Simulation summary

tetragonal HfTiCu2Ge2 (space group I4mm, tetragonal) by PET-OMat-S (machine-learned potential) (remark: without LO-TO splitting) => highest optical phonon frequency at Γ 256 1/cm
tetragonal IrCuAl4 (space group I422, tetragonal) by SevenNet-0 (machine-learned potential) (remark: without LO-TO splitting) => highest optical phonon frequency at Γ 304 1/cm
trigonal AgCuAl3 (space group P3m1, trigonal) by PET-OMat-S (machine-learned potential) (remark: without LO-TO splitting) => highest optical phonon frequency at Γ 321 1/cm
Ta2VC3 (space group Immm) by SevenNet-0 (machine-learned potential) (remark: without LO-TO splitting) => highest optical phonon frequency at Γ 547 1/cm
tetragonal Fe2CoPd (space group P4/mmm, tetragonal) by PET-OMat-S (machine-learned potential) (remark: without LO-TO splitting) => highest optical phonon frequency at Γ 243 1/cm
LaY (space group P-6m2) by SevenNet-l3i5 (machine-learned potential) (remark: without LO-TO splitting) => highest optical phonon frequency at Γ 82 1/cm
monoclinic Co3Pd4 (space group C2/m, monoclinic) by EAM (force field) (remark: without LO-TO splitting) => highest optical phonon frequency at Γ 245 1/cm
monoclinic CoCu (space group P2/m, monoclinic) by SevenNet-0 (machine-learned potential) (remark: without LO-TO splitting) => highest optical phonon frequency at Γ 250 1/cm
PtCu4 (space group R-3m) by PET-OMat-S (machine-learned potential) (remark: without LO-TO splitting) => highest optical phonon frequency at Γ 246 1/cm
trigonal PdAgCuIn (space group P3m1, trigonal) by PBE (remark: without LO-TO splitting) => highest optical phonon frequency at Γ 200 1/cm
monoclinic Ge3STe2 (space group Cm, monoclinic) by PBEsol (remark: without LO-TO splitting) => highest optical phonon frequency at Γ 223 1/cm
rhombohedral FeCo2Ni4 (space group R-3m, rhombohedral) by MACE-MPA-0 (machine-learned potential) (remark: without LO-TO splitting) => highest optical phonon frequency at Γ 266 1/cm
monoclinic NiCu6 (space group C2/m, monoclinic) by PET-OMat-S (machine-learned potential) (remark: without LO-TO splitting) => highest optical phonon frequency at Γ 259 1/cm
orthorhombic TiIrSi2 (space group Pmc21, orthorhombic) by MACE-MPA-0 (machine-learned potential) (remark: without LO-TO splitting) => highest optical phonon frequency at Γ 422 1/cm
tetragonal Al3PAs2 (space group I-4m2, tetragonal) by PET-OMAD-S (machine-learned potential) (remark: without LO-TO splitting) => highest optical phonon frequency at Γ 420 1/cm
rhombohedral ZnSiPAs (space group R3m, rhombohedral) by PET-OMat-S (machine-learned potential) (remark: without LO-TO splitting) => highest optical phonon frequency at Γ 509 1/cm
orthorhombic VWCo2Si2 (space group Pmc21, orthorhombic) by PET-OMat-S (machine-learned potential) (remark: without LO-TO splitting) => highest optical phonon frequency at Γ 457 1/cm
orthorhombic W2MoSi6 (space group C222, orthorhombic) by MACE-MPA-0+D3(BJ) (machine-learned potential) (remark: without LO-TO splitting) => highest optical phonon frequency at Γ 453 1/cm
monoclinic In2Ga2AlP5 (space group Cm, monoclinic) by PBEsol (remark: without LO-TO splitting) => highest optical phonon frequency at Γ 425 1/cm
orthorhombic ordered Hf0.5Ti0.5Si2 (space group Amm2, orthorhombic) by PET-OMAD-S (machine-learned potential) (remark: without LO-TO splitting) => highest optical phonon frequency at Γ 446 1/cm
monoclinic PdNi (space group C2/m, monoclinic) by EAM (force field) (remark: without LO-TO splitting) => highest optical phonon frequency at Γ 253 1/cm
YScInN3 (space group P3m1) by MACE-MPA-0+D3(BJ) (machine-learned potential) (remark: without LO-TO splitting) => highest optical phonon frequency at Γ 563 1/cm
trigonal B4N3P (space group P3m1, trigonal) by PBEsol (remark: without LO-TO splitting) => highest optical phonon frequency at Γ 1123 1/cm
In2Ga3As5 (space group C2) by PBEsol (remark: without LO-TO splitting) => highest optical phonon frequency at Γ 261 1/cm; vs experiment: In0.4Ga0.6As (alloy, F-43m): highest zone-centre phonon = 260 cm⁻¹ (far-infrared reflectivity)